Computed values

Ta2ZrN3 (P63/mmc) by DFT-r2SCAN => density of states N(E) averaged over approximately E<sub>F</sub> ± 0.4 eV 0.354 states/eV per atom
SrCaSn<sub>2</sub>S<sub>4</sub> (#10) by DFT-HSE06 => E<sub>form</sub> -1.29 eV/atom
wurtzite magnesium selenide, +2.4% biaxial strain in the (10-10) plane by PET-MAD-S 1.6 (machine-learned potential) => energy difference ΔE with respect to the unstrained lattice 6.717 meV atom⁻¹, half-trace of the in-plane stress tensor (compression negative) 1.654 GPa
ZnAu<sub>2</sub>Al (#123) by DFT-HSE06 => minimum optical phonon frequency ω<sub>min</sub> at the Γ point (imaginary modes negative) 46.37 cm⁻¹
BeZnSi<sub>2</sub>As<sub>4</sub> (#82) by DFT-PBEsol => V/N 20.0 Å³ per atom
AlSiCN (#156), at 4 GPa by PET-MAD-S 1.6 (machine-learned potential) => V/N 10.2 Å³ per atom
infinite-layer CaCuO<sub>2</sub>, +3% biaxial strain in the (100) plane by PET-OMAD-S (machine-learned potential) (remark: without LO-TO splitting) => highest-frequency Γ mode without LO–TO splitting 640 cm⁻¹ [experimental value: CaCuO2 (infinite-layer, P4/mmm): highest zone-centre phonon 573 cm⁻¹ (film, 300 K, infrared reflectivity)]
hexagonal magnesium boronitride, -0.75% biaxial strain in the (0001) plane by DFT-r2SCAN => energy difference ΔE with respect to the unstrained lattice 1.003 meV atom⁻¹, half-trace of the in-plane stress tensor (compression negative) -1.757 GPa